DFT results

GGA-PBEsol gives SnGe5Si10 [P1] (uniaxially strained by -1.2% along [010]) a cell length a of 6.852 Å, a b-axis lattice constant of 7.792 Å, a lattice constant c of 7.883 Å, a theoretical density of 3.673 g/cc, an average nearest-neighbor distance of 2.374 Å and a minimum distance from Sn to its nearest neighbors of 2.516 Å.
PET-OMAD-S (machine-learned potential) predicts that Ti3CN2 [P-3m1] has a cell volume per atom of 9.5 Å³/atom.
CHGNet 0.3.0 (machine-learned potential) predicts that GaAl5P3As3 [P3m1] (under an applied pressure of 1 GPa) has a cell volume per atom of 21.7 Å³/atom.
PBE+D3 gives Ga2AlAs2Sb [Cm] (uniaxially strained by -2.25% along [001]) a calculated smallest direct gap of 0.421 eV.
GGA-PBEsol gives MgCd3Zn2Te6 [P3m1] (-1% equibiaxial strain in (0001)) a calculated bandgap of 0.81 eV.
GGA-PBEsol predicts that BaPd2CS [P4mm] has a formation enthalpy of -0.23 eV per atom.
HSE gives SiO2 (silicon(IV) oxide) [I4_1/amd] a calculated bandgap of 8.20 eV. Experiment gives SiO2 (phase not stated) a band gap of 9.0 eV (indirect).
r²SCAN gives In2GaAlSb4 [Cm] a directionally averaged hole effective mass (harmonic mean) of 0.068 m₀.
SevenNet-0 (machine-learned potential) gives wurtzite cadmium monoxide a cell volume per atom of 17.0 Å³/atom. In the lab, CdO (Fm-3m) shows a volume of 12.94 Å³/atom (diffraction).
SevenNet-l3i5 (machine-learned potential) predicts that SrPbHf2O6 [I-42m] has a formation enthalpy of -2.98 eV per atom.
GGA-PBEsol predicts that RuIr [P4/mmm] has a cell length a of 2.682 Å, a lattice constant c of 3.805 Å, a theoretical density of 17.79 g/cc, an average nearest-neighbor distance of 2.682 Å, a minimum distance from Ir to its nearest neighbors of 2.682 Å and a distance from Ir to its farthest first-shell neighbor of 2.687 Å.
GGA-PBEsol predicts that RuCoAl2 [I4/mmm] has a formation enthalpy of -0.64 eV per atom.
GGA-PBE predicts that Cu2InGaO5 [P6_3/mmc] has an electronic density of states near the Fermi level (within about 0.4 eV) of 0.476 states/eV per atom, a DOS spin polarization near EF of -54.37 % and a maximum local spin moment of 0.591 μ_B.
GGA-PBE predicts that Mo6CoIr [Pm-3] (+0.75% equibiaxial strain in (111)) has a cell volume per atom of 15.2 Å³/atom.
LAK predicts that Mg2ZnO3 [I4/mmm] (+1.6% uniaxial strain along [100]) has a calculated bandgap of 3.38 eV.
r²SCAN+D4 predicts that In2Te5 (diindium pentatelluride) [I4/m] (remark: without LO-TO splitting) has a highest phonon wavenumber at q = 0 (without LO–TO splitting) of 194 cm⁻¹.